1. MgCdC2O6 in R-3, lattice fixed to that of MgFeC2O6: PBEsol+SOC calculated lowest direct bandgap 4.946 eV
2. C10H10O4Te2 in P-1, at 1.5 GPa: SG4 (remark: doubtful: the cell may not be fully relaxed) effective mass of electrons 1.67 m_0
3. CaLaAuSSe2 in Cmcm, under 6 GPa pressure: M08-SO calculated lowest direct bandgap 4.122 eV
4. C4H12Cl2CoN20 in P4nc, under 8 GPa pressure: r2SCAN+rVV10 atomic volume 8.1 Å³/atom; vs lab value: C4H12Cl2CoN20 (P4nc) at ambient pressure: volume 10.23 Å³/atom (153 K, diffraction)
5. C6H8P2O4 in P2_1/c: r2SCAN+D4 atomic volume 11.7 Å³/atom
6. Rb2GeClBr5 in I4mm: PET-MAD-S 1.6 (machine-learned potential) atomic volume 31.5 Å³/atom
7. InAl3N2P2 in P3m1: PET-OMat-S (machine-learned potential) lowest Γ-point phonon frequency excluding acoustic modes (imaginary reported as negative) 59.59 cm⁻¹
8. Cu2ZnSiTe4 in P1: r²SCAN crystal density 5.705 g/cc, mean nearest-neighbour (NN) spacing 2.560 Å, lattice parameter along the a axis 7.291 Å, lattice parameter b 7.292 Å, unit cell dimension c 8.465 Å; vs lab value: Cu2ZnSiTe4 (stannite, I-42m): density 5.77 g/cm³ (300 K, X-ray)
9. K2BaIrO4 in I-4m2: PBEsol+SOC total magnetic moment per atom 0.00 Bohr magnetons per atom
10. Pu in Fm-3m: r²SCAN (remark: not the ground state) total magnetic moment per atom 6.14 Bohr magnetons per atom
11. Li2HfF6 in P-31m, under 3 GPa pressure: DFT-LDA calculated lowest direct bandgap 7.685 eV
12. tetragonal SnO, uniaxial [110] strain of +2.4%, laterally clamped: MVS calculated lowest direct bandgap 1.966 eV; vs lab value: unstrained SnO (P4/nmm): smallest direct gap 2.5 eV
13. GaAl6P2As5 in Imm2: GGA-PBEsol atomic volume 22.2 Å³/atom
14. GaSb5Te9 in P3m1: rVV10 average DOS within approximately ±0.4 eV of the Fermi level 0.307 states/eV per atom
15. Sc2FeVO6 in R3: optB86b-vdW average DOS within approximately ±0.2 eV of the Fermi level 1.023 states/eV per atom, near-EF spin polarization -0.01 %, maximum site-projected spin moment 3.467 Bohr magnetons
16. La2Rh4PdBi3 in P-4m2: r²SCAN compression modulus 107 GPa
17. NiCuF6 in R-3: r²SCAN (remark: doubtful) E_f -1.77 eV/atom
18. Ta4NiCu3Al4 in Amm2, at 10 GPa: GGA-PBEsol atomic volume 13.5 Å³/atom
19. B2Al3N4P in I-4m2: r²SCAN atomic volume 9.8 Å³/atom
20. MgRhF6 in P-3: r²SCAN average DOS within approximately ±0.4 eV of the Fermi level 0.500 states/eV per atom, near-EF spin polarization -78.97 %, maximum site-projected spin moment 0.615 Bohr magnetons, total energy with respect to the R-3-ordered phase 173.3 meV/atom
21. MnCr3Co in I4mm: GGA-PBEsol calculated electronic band gap 0.00 eV
22. Sc3ZrNi2 in P4/mmm: MACE-MPA-0 (machine-learned potential) atomic volume 18.2 Å³/atom
23. NiAgCu6 in Pmm2: EAM (force field) arithmetic mean of the Voigt and Reuss shear moduli 25.90 GPa, E_VRH 72.47 GPa, highest phonon frequency at q = 0 for the cell used in the calculation 263.0 cm⁻¹, isotropic Poisson ratio (VRH) 0.399, aggregate compressional wave velocity VP 4.144 km/s, transverse sound velocity vt of the polycrystalline aggregate 1.699 km/s
24. Li2HgSnS2Te2 in C2, +3.6% [010]/[001] shear strain: PET-MAD-S 1.6 (machine-learned potential) E_strained − E_unstrained 2.144 meV/atom, tangential stress 0.701 GPa